{"compound": "InGa6As5Bi2", "space_group": "Imm2", "method": "r2SCAN meta-GGA", "cell volume per atom [Å^3/atom]": 26.0}
{"compound": "Rb3KCu2Sb2", "space_group": "Pm", "method": "HSE06 hybrid DFT", "cell volume per atom [Å^3/atom]": 35.7}
{"compound": "Co5NiSe8", "space_group": "F-43m", "method": "DFT (PBEsol)", "cell volume per atom [Å^3/atom]": 16.3}
{"compound": "yttrium ruthenate pyrochlore", "system": "-1.5% uniaxial strain along [001]", "method": "PET-OMat-S (machine-learned potential)", "cell volume per atom [Å^3/atom]": 12.0}
{"compound": "MgSr4Te5", "space_group": "I4/mmm", "method": "HSE06 hybrid DFT", "cell volume per atom [Å^3/atom]": 35.5}
{"compound": "La2RhPt3Sn4", "space_group": "P-4m2", "method": "PET-OMat-S (machine-learned potential)", "cell volume per atom [Å^3/atom]": 22.9}
{"compound": "C2N4O4S3", "space_group": "C2/c", "method": "r²SCAN+D3(BJ)", "cell volume per atom [Å^3/atom]": 14.9, "measured": "volume = 15.61 Å³/atom (293 K, diffraction)"}
{"compound": "Sc2Ba2O5", "space_group": "Pbam", "system": "at 6 GPa", "method": "OFR2", "cell volume per atom [Å^3/atom]": 14.6}
{"compound": "4H-tin disulfide", "space_group": "P63mc", "method": "rev-vdW-DF2", "cell volume per atom [Å^3/atom]": 23.1}
{"compound": "Mg2PbSe2Te", "space_group": "Immm", "system": "+0.75% uniaxial strain along [001]", "method": "MACE-MPA-0 (machine-learned potential)", "cell volume per atom [Å^3/atom]": 26.3}
{"compound": "gadolinium pyrosilicate", "space_group": "C2/m", "method": "MS1", "cell volume per atom [Å^3/atom]": 13.5, "measured": "Gd2Si2O7 (P-1): volume = 12.29 Å³/atom (diffraction)"}
{"compound": "Ga4Zn2Ir8MgLi", "space_group": "I4/mmm", "method": "r2SCAN meta-GGA", "cell volume per atom [Å^3/atom]": 13.6}
{"compound": "URuGa5", "space_group": "P4/mmm", "system": "+2.4% uniaxial strain along [001]", "method": "PET-OMat-S (machine-learned potential)", "cell volume per atom [Å^3/atom]": 18.4}
{"compound": "ZnAl2O4 spinel", "space_group": "Fd-3m", "system": "+1% uniaxial strain along [110]", "method": "r2SCAN meta-GGA", "cell volume per atom [Å^3/atom]": 9.5, "measured": "unstrained ZnAl2O4 (Fd-3m): volume = 9.44 Å³/atom (diffraction)"}
{"compound": "Ga2PdPt3Y2", "space_group": "P3m1", "method": "DFT-LDA", "cell volume per atom [Å^3/atom]": 17.8}
{"compound": "Al3Cu2IrHf3", "space_group": "P-62m", "system": "at 12 GPa", "method": "r2SCAN meta-GGA", "cell volume per atom [Å^3/atom]": 15.3}
{"compound": "CsRbNiC2", "space_group": "P-6m2", "method": "DFT-LDA", "cell volume per atom [Å^3/atom]": 23.4}
{"compound": "YbPt3B2", "space_group": "P6/mmm", "method": "r²SCAN-L", "cell volume per atom [Å^3/atom]": 14.0}
{"compound": "BiCuCa", "space_group": "F-43m", "method": "PET-OMat-S (machine-learned potential)", "cell volume per atom [Å^3/atom]": 25.1}
{"compound": "TiY2N3", "space_group": "Cmmm", "method": "r2SCAN meta-GGA", "cell volume per atom [Å^3/atom]": 13.0}
{"compound": "HfMo3N4", "space_group": "C2/m", "system": "-3% uniaxial strain along [001]", "method": "PET-OMAD-S (machine-learned potential)", "cell volume per atom [Å^3/atom]": 10.1}
{"compound": "PbAg8", "space_group": "I4/mmm", "method": "r2SCAN meta-GGA", "cell volume per atom [Å^3/atom]": 18.5}
{"compound": "K3InF6", "space_group": "I4/m", "method": "PET-MAD-S 1.6+D3(BJ) (machine-learned potential)", "cell volume per atom [Å^3/atom]": 17.5, "measured": "K3InF6 (Fd-3): volume = 17.36 Å³/atom (diffraction)"}
{"compound": "MgSn2ZnTe4", "space_group": "Pmm2", "method": "DFT (PBEsol)", "cell volume per atom [Å^3/atom]": 34.6}
{"compound": "AgRh3Ir2", "space_group": "P3m1", "system": "+0.75% uniaxial strain along [0001]", "method": "PET-MAD-S 1.6 (machine-learned potential)", "cell volume per atom [Å^3/atom]": 14.6}
{"compound": "CS2", "space_group": "Pnma", "method": "SevenNet-0+D3(BJ) (machine-learned potential)", "cell volume per atom [Å^3/atom]": 28.6}
{"compound": "IrLa2Ba", "space_group": "R-3m", "method": "HSE06 hybrid DFT", "cell volume per atom [Å^3/atom]": 41.9}
{"compound": "tungsten carbide", "space_group": "P63/mmc", "method": "BLYP", "cell volume per atom [Å^3/atom]": 11.0, "measured": "WC (P-6m2): volume = 10.38 Å³/atom (diffraction)"}
{"compound": "tetradymite-type Sb2SeTe2", "space_group": "R-3m", "method": "rev-vdW-DF2", "cell volume per atom [Å^3/atom]": 30.8, "measured": "volume = 30.32 Å³/atom (302 K, diffraction)"}
{"compound": "ZrPbN2", "space_group": "R-3m", "method": "DFT-LDA", "cell volume per atom [Å^3/atom]": 14.3}
{"compound": "CoCuSb2O7", "space_group": "C2", "system": "at 8 GPa", "method": "MACE-MPA-0 (machine-learned potential)", "cell volume per atom [Å^3/atom]": 11.7}
{"compound": "Al5Zn2Ti", "space_group": "C2/m", "system": "+2% biaxial strain in the (010) plane", "method": "DFT (PBEsol)", "cell volume per atom [Å^3/atom]": 16.1}